Computed values

According to PBEsol, Cd$_{2}$SSe in R3m (-2% (0001) biaxial strain) has an atomic volume of 25.9 Å3/atom.
At the LDA level, Sn$_{2}$SeTe in R$\bar{3}$m shows an atomic volume of 27.7 Å3/atom.
At the PBEsol level, Al$_{2}$Ni in Fm$\bar{3}$m shows an atomic volume of 14.9 Å3/atom.
According to PBEsol, NiCuAl$_{2}$ in P4mm has an atomic volume of 12.7 Å3/atom.
At the r2SCAN level, rock-salt TiN in Fm-3m shows an atomic volume of 9.5 Å3/atom. As measured, TiN (Fm-3m) has a volume of 9.51 Å³/atom (diffraction).
At the PBE level, SnSi3C4 in Amm2 (+1.5% uniaxial strain along [001]) shows an atomic volume of 11.9 Å3/atom.
At the r2SCAN level, PbO in P4$_{2}$/mmc shows an atomic volume of 19.7 Å3/atom. In experiments on PbO (P4/nmm), the volume is 19.63 Å³/atom (78 K, diffraction).
At the PBE level, B$_{3}$AlP$_{2}$Sb$_{2}$ in Amm2 shows an atomic volume of 17.1 Å3/atom.
At the PBEsol level, Na$_{6}$CSe in P$\bar{6}$m2 shows an atomic volume of 22.4 Å3/atom.
At the PBE+D3(BJ) level, In$_{2}$SSe$_{2}$ in P3m1 (at a pressure of 3 GPa) shows an atomic volume of 22.8 Å3/atom.
At the rev-vdW-DF2 level, PbGeCSi in P3m1 (at a pressure of 3 GPa) shows an atomic volume of 19.5 Å3/atom.
At the LDA level, Hf$_{2}$TaC$_{3}$ in I4/mmm shows an atomic volume of 11.5 Å3/atom.
At the PET-OMAD-S+D3(BJ) (machine-learned potential) level, Ag$_{2}$AlGaSe$_{4}$ in I$\bar{4}$ shows an atomic volume of 23.4 Å3/atom.
According to PBEsol, hexagonal CdTe has an atomic volume of 34.2 Å3/atom. Experimentally, CdTe (F-43m) has a volume of 34.01 Å³/atom (diffraction).
According to PBE, α-TeVO$_{4}$ (+4.5% uniaxial deformation along [100]) has an atomic volume of 13.5 Å3/atom. Measurements on unstrained TeVO4 (P21/c) find a volume of 12.78 Å³/atom (diffraction).
According to LDA, Sr$_{2}$HfSnO$_{6}$ in P4/mmm has an atomic volume of 13.2 Å3/atom.